| crystal | symmetry | case | functional | result | experiment |
|---|---|---|---|---|---|
| corundum-type indium(III) oxide | - | - | HSE06 hybrid DFT | cell volume per atom 13 Å³/atom | volume = 12.61 Å³/atom (diffraction) |
| indium monoselenide | R-3m, No. 166 | - | the study of doping limits (r²SCAN+rVV10, against HSE06's band edges) | VBM-referenced Fermi energy at the hole-doping limit -0.33 eV; n-type pinning energy below the CBM -0.74 eV | - |
| Y3Sb5O12 | I-43m | - | r2SCAN meta-GGA | bulk modulus 72 GPa | - |
| ScInTe2 | R-3m | compare: mixture | GGA-PBEsol | V_0 (PBEsol) 29.01 Å³/atom; PBEsol formation energy -0.838 eV/atom | - |
| GaTi3O8 | P-1, No. 2 | - | r²SCAN+U | cell volume per atom 10 Å³/atom | - |
| Zr6Os4Hg3 | I4/mmm, No. 139 | compare: mixture | RPBE against the same mixture relaxed again | energy above the competing-phase mixture (RPBE) 38 meV per atom | - |
| NaCuO2 | Cmcm | (110) surface | r²SCAN+U | γ_surf 0.3 J/m2 | - |
| cubic scandia | Ia-3, No. 206 | - | r2SCAN meta-GGA | net magnetic moment μ 0.0 Bohr magnetons per atom | - |
| Hf22N23 | P-3m1 | - | r2SCAN meta-GGA | cell volume per atom 12 Å³/atom | - |
| Li15CuNi4(PO4)8 | P1, No. 1 | gap: HSE06, wavelength: 589, thickness: 500 | r²SCAN+U with independent particles and HSE06's gap | abs. coeff. (589 nm) 0.00 per μm; theoretical maximum solar cell efficiency for a film 500 nm thick 3.0 %; IPA optical dielectric constant 2.56; V-number 33.6 | - |
| lutetium oxyhydroxide | P21/m, No. 11 | - | r2SCAN meta-GGA | bulk modulus 127 GPa | - |
| HfMoN3 | Cmcm, No. 63 | - | r2SCAN meta-GGA | crystallographic density D_x 10.01 g/cm³; cohesive energy (E_coh) 6.30 eV/atom; electronic density of states at the Fermi level N(E_F) 0.314 per eV per atom | - |
| Mn2CoSn3 | Cmmm | (041) surface | r2SCAN meta-GGA | γ_surf 1.0 J/m2 | - |
| dimorphite (tetraarsenic trisulfide) | - | - | r2SCAN meta-GGA | bulk modulus 6 GPa | bulk modulus = 17 GPa (dimorphite, isothermal, static compression) |
| sodium lanthanum titanate | R3, No. 146 | - | r2SCAN meta-GGA | net magnetic moment μ 0.0 Bohr magnetons per atom | - |
| Ca2Pt4Ge3 | Cmce, No. 64 | - | r2SCAN meta-GGA | crystallographic density D_x 11.11 g/cm³; E_hull (compound itself excluded from the hull) 49 meV per atom; cohesive energy (E_coh) 5.11 eV/atom; electronic density of states at the Fermi level N(E_F) 0.44 per eV per atom | - |